Computed values

monoclinic NiP2 (space group C2/c) by r2SCAN meta-GGA → V/N 14.7 Å^3/atom; vs observed: volume = 14.50 Å³/atom (diffraction)